Simulation summary

Within LC-ωPBE+SOC, hexagonal indium(III) oxide (P6$_{3}$/mmc) (at a pressure of 2 GPa) (remark: without LO-TO splitting) is found to have a top zone-centre optical mode of 655 1/cm. When In2O3 (Ia-3) is measured, the highest zone-centre phonon is 636 cm⁻¹ (at 10 K, by Raman spectroscopy, on a single crystal). Within HSE06+D3, trigonal Ba$_{2}$Al$_{2}$Se$_{5}$ (P$\bar{3}$m1) (remark: without LO-TO splitting) is found to have a top zone-centre optical mode of 453 1/cm. tetragonal ordered In$_{0.8}$Al$_{0.2}$N (I$\bar{4}$m2) was studied in DFT (PBEsol) (remark: without LO-TO splitting), where its top zone-centre optical mode equals 636 1/cm. zinc-blende boron phosphide (-3% (110) biaxial strain) was studied in r2SCAN meta-GGA (remark: without LO-TO splitting), where its top zone-centre optical mode equals 884 1/cm. In the lab, unstrained BP (zinc blende, F-43m) shows a highest zone-centre phonon of 794 cm⁻¹ (300 K, Raman scattering). Within DFT (PBEsol), tetragonal K$_{2}$MgSnS$_{4}$ (I$\bar{4}$2m) (using the K$_{2}$MgGeS$_{4}$ cell parameters) (remark: without LO-TO splitting) is found to have a top zone-centre optical mode of 380 1/cm. Within DFT-LDA, monoclinic Ag$_{2}$HgGeS$_{2}$Te$_{2}$ (C2) (remark: without LO-TO splitting) is found to have a top zone-centre optical mode of 351 1/cm. trigonal K$_{3}$Ta$_{2}$BiO$_{9}$ (P$\bar{3}$m1) (+2.25% biaxial strain in (0001), no Poisson relaxation) was studied in DFT (PBEsol) (remark: without LO-TO splitting), where its top zone-centre optical mode equals 806 1/cm. hexagonal Ti$_{4}$AuAsC$_{2}$ (P$\bar{6}$m2) was studied in DFT (PBEsol) (remark: without LO-TO splitting), where its top zone-centre optical mode equals 622 1/cm. Within HSE06+D3, rhombohedral MgSc$_{2}$Te$_{4}$ (R$\bar{3}$m) (remark: without LO-TO splitting) is found to have a top zone-centre optical mode of 273 1/cm. Within GFN1-xTB (tight binding), tetragonal Cu$_{2}$CaCl$_{4}$ (P$\bar{4}$2m) (remark: without LO-TO splitting) is found to have a top zone-centre optical mode of 317 1/cm. trigonal HgSnSe (P3m1) was studied in r2SCAN meta-GGA (remark: without LO-TO splitting), where its top zone-centre optical mode equals 154 1/cm. monoclinic BeCu$_{2}$BrCl$_{3}$ (Cm) (-0.8% (010) biaxial strain) was studied in DFT (PBEsol) (remark: without LO-TO splitting), where its top zone-centre optical mode equals 543 1/cm. Within HSE06 hybrid DFT, CsCl-type IrAl (+2.25% biaxial strain in (110), no Poisson relaxation) (remark: without LO-TO splitting) is found to have a top zone-centre optical mode of 279 1/cm. stannite-type Cu$_{2}$CdSiTe$_{4}$ (+1.5% (001) biaxial strain) was studied in DFT (PBEsol) (remark: without LO-TO splitting), where its top zone-centre optical mode equals 343 1/cm. Within PET-OMAD-S (machine-learned potential), tetragonal Zr$_{5}$MoSi$_{4}$ (P4/m) (remark: without LO-TO splitting) is found to have a top zone-centre optical mode of 410 1/cm. Within r2SCAN meta-GGA, monoclinic SrZnTeO$_{5}$ (C2/c) (remark: without LO-TO splitting) is found to have a top zone-centre optical mode of 792 1/cm. triclinic AlIn$_{3}$N$_{2}$PAs (P1) (-3% strain applied along the [001] axis) was studied in DFT (PBEsol) (remark: without LO-TO splitting), where its top zone-centre optical mode equals 665 1/cm. trigonal FrRbAg$_{2}$Te$_{2}$ (P$\bar{3}$m1) was studied in PET-MAD-S 1.6+D3(BJ) (machine-learned potential) (remark: without LO-TO splitting), where its top zone-centre optical mode equals 132 1/cm. hexagonal AuSn (P$\bar{6}$m2) was studied in PET-OMat-S (machine-learned potential) (remark: without LO-TO splitting), where its top zone-centre optical mode equals 108 1/cm. Within GFN1-xTB (tight binding), trigonal ordered Al$_{0.25}$Ga$_{0.75}$P (P3m1) (remark: without LO-TO splitting) is found to have a top zone-centre optical mode of 383 1/cm. Within r2SCAN meta-GGA, θ-aluminum oxide (at a pressure of 3 GPa) (remark: without LO-TO splitting) is found to have a top zone-centre optical mode of 861 1/cm. Measurements on Al2O3 (corundum, R-3c) at ambient pressure find a highest zone-centre phonon of 751 cm⁻¹ (ceramic, Raman backscattering). Fr2AsCl5 (I4mm) was studied in DFT (PBEsol) (remark: without LO-TO splitting), where its top zone-centre optical mode equals 360 1/cm. Within PET-OMat-S (machine-learned potential), trigonal TiTa$_{2}$W$_{3}$N$_{6}$ (P3m1) (remark: without LO-TO splitting) is found to have a top zone-centre optical mode of 620 1/cm. Within EAM (force field), cubic TiFeNiAl (F$\bar{4}$3m) (remark: without LO-TO splitting) is found to have a top zone-centre optical mode of 260 1/cm.